Calculations on MoBr$_{3}$ [Pmmn] with rVV10 yield a calculated smallest direct band-gap energy E$_{g}$,dir of 1.36 eV. With PET-OMat (a learned potential that was trained on PBE), at its own relaxed structure and not DFT's, we obtain for IrGe [Pnma] an E$_{form}$ of -0.3 eV atom⁻¹. Experiment gives it a formation enthalpy of -66.2 kJ/mol (by direct synthesis calorimetry). With r2SCAN-L, we obtain for NiPS3 [C2/m] a calculated energy band gap of 1.3 eV. Experimentally, it has a band gap of 1.8 eV (monoclinic layered, single crystal, spectroscopic ellipsometry). With revPBE+D3, we obtain for Ti$_{2}$AlN [P6$_{3}$/mmc] an average volume per atom of 13 Å^3/atom. With r2SCAN+rVV10, we obtain for marcasite FeTe$_{2}$ [Pnnm] a net spin moment of 0.0 μB/atom. Calculations on α-FeP$_{4}$ [P2$_{1}$/c] with PBE0 yield an a-axis lattice constant of 4.610 Å, a lattice constant b of 13.576 Å, a length of lattice vector c of 6.973 Å and a lattice angle β of 101.52 °. With LAK, we obtain for NbN [Fm-3m] a bulk modulus B of 302 GPa. Experimentally, it has a bulk modulus of 292 GPa (single crystal, from measured single-crystal elastic constants). With optB88-vdW, we obtain for NbMn$_{2}$ [P6$_{3}$/mmc] an average volume per atom of 13 Å^3/atom. Calculations on PrAlO$_{3}$ [R-3c] with PBE0 yield an a-axis lattice constant of 5.345 Å and a length of lattice vector c of 12.964 Å. When PrAlO3 (R-3c) is measured, a = 5.35, c = 13.047 Å (diffraction). Calculations on cotunnite-type PbBr$_{2}$ [Pnma] (on the r2SCAN+rVV10 structure) with G0W0@HSE06 yield a calculated energy band gap of 4.9 eV. In experiments on it, the band gap is 4.1 eV (8 K, two-photon excitation spectroscopy). Calculations on half-Heusler LiCdP [F-43m] with optB86b-vdW yield an E$_{form}$ of -0.5 eV atom⁻¹. With BEEF-vdW, we obtain for Sn2Ta2O7 [Fd-3m] an a-axis lattice constant of 10.755 Å. Experimentally, it has a = 10.47 Å (diffraction). With BEEF-vdW, we obtain for Lu [P63/mmc] a net spin moment of 0.0 μB/atom. With vdW-DF-cx, we obtain for strontianite (SrCO$_{3}$) a G (polycrystalline average) of 32.0 GPa, a polycrystalline Young's modulus E of 82.1 GPa, an isotropic Poisson's ratio of 0.282, a C$_{11}$ of 72.3 GPa, a C$_{12}$ of 32.2 GPa and a C$_{13}$ of 44.1 GPa. In the lab, it shows a shear modulus of 32 GPa (strontianite (aragonite type), single crystal, 298 K, from single-crystal stiffnesses, Brillouin spectroscopy). With LC-ωPBE, we obtain for Ruddlesden-Popper Sr2TiO4 [I4/mmm] (on the r2SCAN structure) a calculated energy band gap of 8.8 eV. In the lab, Sr2TiO4 (I4/mmm) shows a band gap of 3.5 eV (powder, UV-Vis against BaSO4). Calculations on lawrencite (FeCl$_{2}$) [R-3m] with revTPSS (remark: it relaxed far from the starting structure) yield a Fe spin magnetic moment m$_{s}$ of 3.52 μ_B. Experiment gives it an ordered moment of 4.4 μB (hexagonal, for Fe, neutron diffraction). Calculations on cubic HgF$_{2}$ with vdW-DF3-opt2 yield an average volume per atom of 14 Å^3/atom. In the lab, it shows a volume of 14.17 Å³/atom (diffraction). With HSEsol, we obtain for MnWO4 [P2/c] (remark: of the electrons alone, at long wavelengths) an index of refraction (n) of 2.20 and an optical anisotropy Δn of 0.146. In experiments on MnWO4 (P2/c), the refractive index is 2.22 (huebnerite, at 589 nm) and the size of the birefringence is 0.13 (hübnerite, single crystal, at 589 nm). Calculations on KAg2PS4 [I-42m] with optB88-vdW yield an E$_{form}$ of -0.5 eV atom⁻¹. Calculations on zircon-type YAsO$_{4}$ with vdW-DF3-opt2 yield a calculated energy band gap of 3.9 eV. Calculations on rutile CrO$_{2}$ with rev-vdW-DF2 yield a Cr spin magnetic moment m$_{s}$ of 1.73 μ_B. With B3LYP, we obtain for rutile-type NiF$_{2}$ a Ni spin magnetic moment m$_{s}$ of 1.74 μ_B. In experiments on it, the ordered moment is 1.96 μB (rutile with small orthorhombic distortion below TN, single crystal, for Ni, 10 K, high-energy nonresonant magnetic x-ray diffraction). With vdW-DF-cx, we obtain for CoSb$_{3}$ [Im-3] a C$_{33}$ of 199 GPa, a C$_{44}$ of 52.2 GPa and a C$_{66}$ of 52.2 GPa. With vdW-DF2, we obtain for Rh [Fm-3m] an a-axis lattice constant of 3.947 Å. When it is measured, a = 3.8 Å (cubic close packed, electrolytically deposited). Calculations on NaAsS$_{2}$ [P2$_{1}$/c] with r2SCAN0 yield an E$_{form}$ of -0.7 eV atom⁻¹. Calculations on TlSe-type TlS with r2SCAN0 yield a calculated energy band gap of 2.3 eV. Experimentally, TlS (I4/mcm) has a band gap of 0.9 eV. Calculations on spinel Sn$_{3}$N$_{4}$ [Fd-3m] with optB88-vdW yield a C$_{33}$ of 245 GPa, a C$_{44}$ of 125 GPa and a C$_{66}$ of 125 GPa. With HSE, we obtain for Rb$_{2}$TeI$_{6}$ [Fm-3m] (on the r2SCAN+rVV10 structure) a calculated smallest direct band-gap energy E$_{g}$,dir of 2.10 eV. With r2SCAN+rVV10, we obtain for rock-salt BaTe [Fm-3m] an E$_{form}$ of -2.1 eV atom⁻¹. In the lab, it shows a formation enthalpy of -64.4 kcal/mol, or -1.4 eV/atom (298 K). With GGA-PBE, we obtain for Ba$_{3}$Gd$_{2}$P$_{4}$S$_{16}$ [Pbcn] a Gd spin magnetic moment m$_{s}$ of 6.90 μ_B. With HSE, we obtain for CsYTe$_{3}$O$_{8}$ [R-3] an average volume per atom of 17 Å^3/atom. Experiment gives CsYTe3O8 (R-3) a volume of 17.48 Å³/atom (298 K, diffraction). With revPBE, we obtain for PrH2 [Fm-3m] an E$_{form}$ of -0.5 eV atom⁻¹. In the lab, PrH2 (Fm-3m) shows a formation enthalpy of -200 kJ/mol (single crystal, 298 K).